First-principles data

Calculations on a (10$\bar{1}$0)-oriented trigonal GaSc$_{2}$N$_{3}$ surface (space group P$\bar{3}$m1) (10.9 Å film) with PET-OMAD-S (machine-learned potential) yield a surface energy of 2.81 J/m2. Calculations on monoclinic Zn$_{2}$SeS (space group P2) with r²SCAN yield a volume of 19.1 Å³/atom. Calculations on rhombohedral In$_{2}$Ga$_{2}$AlAs$_{5}$ (space group R3m) with GGA-PBE yield a lowest optical phonon at the zone centre (negative if imaginary) of 34.93 cm⁻¹. Calculations on a (010)-oriented monoclinic Pb$_{3}$Se$_{2}$Te surface (space group C2/c) (19.8 Å film) with r²SCAN yield a surface energy of 0.35 J/m2. With SCAN, we obtain for cubic MnGa$_{4}$ (space group Im$\bar{3}$m) a density of states within about 0.4 eV of the Fermi level of 0.255 states/eV per atom and a largest spin moment on one atom of 1.836 μB. As measured, it has an ordered moment of 0.8 μB (for Mn, at 1.5 K, by neutron powder diffraction, on a polycrystal). With DFT-LDA, we obtain for a sheet of PtSe2 an ionization energy of 5.91 eV. Calculations on a two-dimensional crystal of rhombohedral GeSb$_{2}$Se$_{4}$ (space group R3m) (2 layers) with rev-vdW-DF2 yield a mean distance to the nearest neighbour of 2.788 Å, a height between the outermost atoms of 23.53 Å and a mean spacing of the layers of 13.08 Å. Calculations on a (010)-oriented orthorhombic TiW$_{7}$ surface (space group Cmmm) (8.9 Å film) with PET-OMAD-S (machine-learned potential) yield a surface energy of 3.26 J/m2.